Calculated properties

titanium(IV) oxide [P3_221], +1.6% (0001) biaxial strain
functional: GGA-PBE
remark: without LO-TO splitting
highest zone-center phonon frequency: 942 cm⁻¹
lab value: unstrained TiO2 (rutile, P42/mnm): highest zone-centre phonon 826 cm⁻¹ (B2g, highest Raman-active mode)

ferroelectric lithium metaniobate
functional: DFT-LDA
remark: without LO-TO splitting
highest zone-center phonon frequency: 890 cm⁻¹
lab value: LiNbO3 (R-3): highest zone-centre phonon 738 cm⁻¹ (powder, Raman scattering)

hafnium(IV) sulfide, freestanding sheet, constrained to the PtS2 lattice
functional: PET-OMAD-S (machine-learned potential)
remark: without LO-TO splitting
highest zone-center phonon frequency: 326 cm⁻¹

Cd3Hg2S3Se2 [R3m], (0001) plane strained biaxially by -1.5%, remaining dimensions unchanged
functional: Stillinger-Weber (force field)
remark: without LO-TO splitting
highest zone-center phonon frequency: 377 cm⁻¹

CoNiTe2 [P-3m1], at 20 GPa
functional: r²SCAN
remark: without LO-TO splitting
highest zone-center phonon frequency: 287 cm⁻¹

B4 magnesium monoxide, +2.25% (0001) biaxial strain
functional: GGA-PBEsol
remark: doubtful: it relaxed to a cell whose proportions differ from the given one's by over 8%; without LO-TO splitting
highest zone-center phonon frequency: 591 cm⁻¹
lab value: unstrained MgO (rocksalt, Fm-3m): highest zone-centre phonon 396 cm⁻¹ (single crystal, 300 K, infrared spectroscopic ellipsometry)

Ag2AlGaSe4 [I-4]
functional: GGA-PBEsol
remark: without LO-TO splitting
highest zone-center phonon frequency: 353 cm⁻¹

ordered Si0.5Sn0.5 [Fm-3m], +1.5% (001) biaxial strain
functional: GFN1-xTB (tight binding)
remark: without LO-TO splitting
highest zone-center phonon frequency: 316 cm⁻¹

CdPbO3 [R32]
functional: SevenNet-l3i5 (machine-learned potential)
remark: without LO-TO splitting
highest zone-center phonon frequency: 536 cm⁻¹

HgMgSeTe [Pmm2]
functional: r²SCAN
remark: without LO-TO splitting
highest zone-center phonon frequency: 273 cm⁻¹

BeTeO4 [I-4]
functional: GGA-PBEsol
remark: without LO-TO splitting
highest zone-center phonon frequency: 812 cm⁻¹

CdHgZnS3 [P3m1]
functional: GGA-PBE
remark: without LO-TO splitting
highest zone-center phonon frequency: 306 cm⁻¹

rock-salt caesium fluoride [Fm-3m], +3% (001) biaxial strain
functional: GGA-PBEsol
remark: without LO-TO splitting
highest zone-center phonon frequency: 139 cm⁻¹
lab value: CsF (Fm-3m): highest zone-centre phonon 127 cm⁻¹ (film, far-infrared transmission)

Li3SrScTe4 [P-43m]
functional: GGA-PBE
remark: without LO-TO splitting
highest zone-center phonon frequency: 323 cm⁻¹

omega-titanium, +1.6% (11-20) biaxial strain
functional: DFT-LDA
remark: without LO-TO splitting
highest zone-center phonon frequency: 218 cm⁻¹

Ca2ZrRuO6 [P4/mmm]
functional: SevenNet-0 (machine-learned potential)
remark: not the ground state; without LO-TO splitting
highest zone-center phonon frequency: 741 cm⁻¹

TlPb2 [P6/mmm]
functional: GGA-PBE
remark: doubtful: differences from other cells or methods may come from unequal k-meshes, smearings or other settings; without LO-TO splitting
highest zone-center phonon frequency: 76 cm⁻¹

NbRu2Ti [Fm-3m]
functional: DFT-LDA
remark: without LO-TO splitting
highest zone-center phonon frequency: 226 cm⁻¹

monoclinic indium(II) selenide, at 0.5 gigapascals
functional: PET-OMat-S+D3(BJ) (machine-learned potential)
remark: without LO-TO splitting
highest zone-center phonon frequency: 210 cm⁻¹
lab value: InSe (gamma (layered), R3m) at ambient pressure: highest zone-centre phonon 227 cm⁻¹ (Raman)

MoPdSi [F-43m]
functional: r²SCAN
remark: without LO-TO splitting
highest zone-center phonon frequency: 243 cm⁻¹

ordered InP0.5As0.5 [P-4m2]
functional: GGA-PBE
remark: without LO-TO splitting
highest zone-center phonon frequency: 281 cm⁻¹

cubic BaZrO3 [Pm-3m]
functional: GGA-PBE
remark: without LO-TO splitting
highest zone-center phonon frequency: 476 cm⁻¹
lab value: highest zone-centre phonon 516 cm⁻¹ (cubic perovskite, single crystal, infrared reflectivity with Kramers-Kronig analysis)

MgCdS2 [P3m1], +1% uniaxial strain along [1-100], other dimensions held
functional: GGA-PBE
remark: without LO-TO splitting
highest zone-center phonon frequency: 312 cm⁻¹

B1 caesium hydride
functional: r²SCAN
remark: without LO-TO splitting
highest zone-center phonon frequency: 402 cm⁻¹